When CuAu-type NiPt is calculated with PBEsol, the magnetic moment is 0.51 Bohr magnetons per atom. As measured, Ni0.5Pt0.5 (alloy, Fm-3m) has a saturation moment per atom of 0.22 μB (average moment per atom).
We ran rev-vdW-DF2 on GeBiSb$_{3}$Te$_{7}$ (P3m1, trigonal) (under uniaxial strain of -2.4% in the [1-100] direction) (remark: doubtful: the gap is so narrow that the bands may be crossed or inverted) and found that its theoretical bandgap energy is 0.10 eV.
When CSi2 (P-3m1) (+0.75% uniaxial strain along [11-20]) is calculated with PBE, the density of states within about 0.2 eV of the Fermi energy is 0.206 states/eV per atom.
We ran PET-OMat-S (machine-learned potential) on AuCuCl$_{2}$ (P3m1, trigonal) and found that its atomic volume is 22.0 A^3/atom.
When HfFe5Sn2Ge2 (Cm) is calculated with RPBE (remark: doubtful: it includes the strain energy of another functional's geometry), the formation energy is -0.01 eV/atom.
When Li2NbSbO6 (R-3) is calculated with PBE, the formation energy is -2.13 eV/atom.
When Cd2SSe (P3m1) is calculated with PBEsol+D3(BJ), the atomic volume is 25.9 A^3/atom.
When Sr$_{2}$TiNbO$_{6}$ (P4/mmm, tetragonal) is calculated with PBE, the formation energy is -3.03 eV/atom.